Within LDA, Sc<sub>4</sub>CuAgGa<sub>6</sub> [Fmm2, orthorhombic] (remark: doubtful: it includes the strain energy of another functional's geometry) is found to have a formation energy per atom of -0.60 eV per atom.
Within BLYP, CrMo<sub>2</sub>Pt<sub>6</sub>Zn<sub>3</sub> [Cmmm, orthorhombic] (remark: not the ground state; doubtful: it includes the strain energy of another functional's geometry) is found to have a formation energy per atom of -0.34 eV per atom.
LuOI [P4/nmm, tetragonal] was studied in r2SCAN+D4 (remark: doubtful: it includes the strain energy of another functional's geometry), where its formation energy per atom equals -3.08 eV per atom.
Within RPA@r2SCAN, CaCl2-type RuO<sub>2</sub> [Pnnm, orthorhombic] is found to have a formation energy per atom of -1.04 eV per atom. Experimentally, RuO2 (P42/mnm) has a formation enthalpy of -305.1 kJ/mol (298 K, Kubaschewski thermochemical tables).
Within SCAN, SrMg<sub>2</sub>InGe [I4mm, tetragonal] is found to have a formation energy per atom of -0.49 eV per atom.
zinc-blende SrO was studied in SevenNet-0 (machine-learned potential), where its formation energy per atom equals -2.64 eV per atom. Experimentally, SrO (Fm-3m) has a formation enthalpy of -141.1 kcal/mol (298 K).
Within r2SCAN+SOC, MgHg3SeTe3 [R3m] (remark: doubtful: it includes the strain energy of another functional's geometry) is found to have a formation energy per atom of -0.45 eV per atom.
Within LDA, TiSnPt2Se8 [P2/m] (remark: doubtful: it includes the strain energy of another functional's geometry) is found to have a formation energy per atom of -0.51 eV per atom.
KLiCdTe<sub>2</sub> [P3m1, trigonal] was studied in TM, where its formation energy per atom equals -0.84 eV per atom.
Within SevenNet-l3i5 (machine-learned potential), Rb<sub>2</sub>Na<sub>2</sub>ThO<sub>4</sub> [C2/m, monoclinic] is found to have a formation energy per atom of -2.11 eV per atom.
Within HSE06, SrMgAu<sub>2</sub>Si<sub>2</sub> [P-3m1, trigonal] is found to have a formation energy per atom of -0.47 eV per atom.
ScRuGa [Imma, orthorhombic] was studied in r2SCAN-L (remark: doubtful: it includes the strain energy of another functional's geometry), where its formation energy per atom equals -0.58 eV per atom.
TiCoSi [P4/nmm, tetragonal] was studied in SevenNet-l3i5 (machine-learned potential), where its formation energy per atom equals -0.78 eV per atom.
Within r2SCAN, Hf<sub>3</sub>Sn [Pm-3m, cubic] is found to have a formation energy per atom of -0.27 eV per atom.
CaBe<sub>2</sub>P<sub>2</sub> [P-3m1, trigonal] was studied in r2SCAN, where its formation energy per atom equals -0.85 eV per atom.
inverse perovskite Ce<sub>3</sub>InN was studied in HSE06 (remark: doubtful), where its formation energy per atom equals -1.43 eV per atom.
Au<sub>2</sub>CdSnS<sub>3</sub>Te [Cm, monoclinic] was studied in HSE06 (remark: doubtful: it includes the strain energy of another functional's geometry), where its formation energy per atom equals -0.24 eV per atom.
Ti<sub>2</sub>CuPd<sub>5</sub> [I4/mmm, tetragonal] was studied in PBEsol, where its formation energy per atom equals -0.54 eV per atom.
Within PBEsol, Na<sub>3</sub>In<sub>3</sub>Se<sub>4</sub>S<sub>2</sub> [C2/m, monoclinic] is found to have a formation energy per atom of -0.83 eV per atom.
Within PBEsol, ordered Hf<sub>0.5</sub>Zr<sub>0.5</sub>Pd<sub>2</sub> [F-43m, cubic] is found to have a formation energy per atom of -0.52 eV per atom.
Within PBEsol, SnSi<sub>4</sub>Ge<sub>2</sub>C<sub>3</sub> [Cm, monoclinic] is found to have a formation energy per atom of 0.28 eV per atom.
Within r2SCAN, Co<sub>2</sub>PdNi<sub>3</sub>As<sub>3</sub> [Amm2, orthorhombic] is found to have a formation energy per atom of -0.17 eV per atom.
PtSSe [C2/m, monoclinic] was studied in RPA@r2SCAN, where its formation energy per atom equals -0.43 eV per atom.
Within r2SCAN, ordered Ge<sub>3.5</sub>Si<sub>1.5</sub>C<sub>2</sub> [R3m, rhombohedral] is found to have a formation energy per atom of 0.51 eV per atom.
Within PBEsol, Ti<sub>3</sub>NbN<sub>2</sub> [Imm2, orthorhombic] is found to have a formation energy per atom of -1.33 eV per atom.
Within vdW-DF-C09, Mn<sub>3</sub>SnGe<sub>2</sub> [P6/mmm, hexagonal] (remark: doubtful: it includes the strain energy of another functional's geometry) is found to have a formation energy per atom of -0.05 eV per atom.
Cd<sub>3</sub>Sn<sub>2</sub>Te<sub>5</sub> [C2/m, monoclinic] was studied in PET-OMAD-S (machine-learned potential), where its formation energy per atom equals -0.29 eV per atom.
LiNaMoS<sub>4</sub> [I-4, tetragonal] was studied in PBEsol, where its formation energy per atom equals -0.75 eV per atom.
intermetallic LaPdZnPb2 [I-4m2] was studied in optB88-vdW, where its formation energy per atom equals -0.29 eV per atom.
Within PBEsol, In<sub>2</sub>AlGaAs<sub>2</sub>Sb<sub>2</sub> [Pm, monoclinic] is found to have a formation energy per atom of -0.16 eV per atom.
Y<sub>3</sub>As<sub>2</sub>Bi [P-3m1, trigonal] was studied in PET-OMat-S (machine-learned potential), where its formation energy per atom equals -1.32 eV per atom.
Within r2SCAN, Cd<sub>5</sub>HgS<sub>6</sub> [P31m, trigonal] is found to have a formation energy per atom of -0.73 eV per atom.